Q: What does hybrid DFT (HSE06) give for CdCN2 (R-3m) (-0.8% biaxial strain in the (0001) plane)?
A: The volume is 13.3 Å³ per atom.
As measured, unstrained CdCN2 (R-3m) has a volume of 13.10 Å³/atom (diffraction).

Task: estimate the DFT (r2SCAN) result for Hf3ZrPd4Ge4 (Cm) (-0.5% uniaxial strain parallel to [100]).
Answer: density of states N(E) averaged over approximately EF ± 0.4 eV 0.240 states/eV per atom, energy relative to the unstrained structure 0.236 meV atom⁻¹ and uniaxial stress (+ tensile, − compressive) -0.858 GPa

Task: estimate the DFT (r2SCAN) result for PbSn2Se2Te (P3m1).
Answer: hole effective mass (harmonic mean over directions) 0.129 m0

Task: estimate the DFT (r2SCAN) result for RePd5 (Cmmm) ((001) biaxial strain, ε = +1.2%).
Answer: density of states N(E) averaged over approximately EF ± 0.2 eV 0.859 states/eV per atom, energy relative to the unstrained structure 3.576 meV atom⁻¹ and mean in-plane stress σ∥ (positive = tensile) 3.106 GPa

Q: What does HISS give for C4H10F4GeS2 (P21/c)?
A: The calculated minimum direct band gap is 6.573 eV.

Task: estimate the LDA (VWN) result for cubic PbVO3 (Pm-3m) (on the lattice of BaVO3).
Answer: magnetic moment per atom 0.07 μ_B/atom

Task: estimate the hybrid DFT (HSE06) result for Ga2Al2BAs5 (R3m) (-3.6% strain along [0001], no Poisson relaxation).
Answer: calculated minimum direct band gap 0.938 eV, energy relative to the unstrained structure 16.14 meV atom⁻¹ and uniaxial stress (+ tensile, − compressive) -6.981 GPa

Q: What does hybrid DFT (HSE06) give for NiPd2Fe (P4/mmm) ((001) biaxial strain, ε = +2%)?
A: The calculated electronic band gap is 0.00 eV.

Task: estimate the DFT (r2SCAN) result for MgCu2F8 (I422).
Answer: volume 11.3 Å³ per atom

Task: estimate the DFT (LDA) result for indium monotelluride-II (-2% uniaxial strain parallel to [110]).
Answer: volume 27.9 Å³ per atom
Experimentally, unstrained InTe (Fm-3m) has a volume of 29.22 Å³/atom (diffraction).

Q: What does HSE06+BSE give for NaBrF2 (R-3m) ((0001) plane strained biaxially by -3.6%, remaining dimensions unchanged)?
A: The ground-state direct-exciton binding energy is 2.373 eV.

Task: estimate the vdW-DF result for K5H4F (R-3m).
Answer: volume 23.0 Å³ per atom

Q: What does DFT (LDA) give for PdAu2In (P3m1) (-2.25% uniaxial strain along [11-20], other dimensions held)?
A: The density of states N(E) averaged over approximately EF ± 0.2 eV is 0.366 states/eV per atom and the average electron speed at the Fermi level is 7.384 10⁵ m/s.

Q: What does DFT (LDA) give for IrMn3Ag2 (Pm)?
A: The magnetic moment per atom is 0.55 μ_B/atom.

Q: What does r2SCAN+SOC give for Sr2Ti2Sb2OF2 (I4/mmm) ((001) biaxial strain, ε = +2.25%)?
A: The density of states N(E) averaged over approximately EF ± 0.2 eV is 0.419 states/eV per atom, the energy relative to the unstrained structure is 9.074 meV atom⁻¹ and the mean in-plane stress σ∥ (positive = tensile) is 3.354 GPa.

Q: What does PBE0@PBE give for Li4NCl (R-3m) ((10-10) biaxial strain, ε = +3%)?
A: The calculated electronic band gap is 3.55 eV.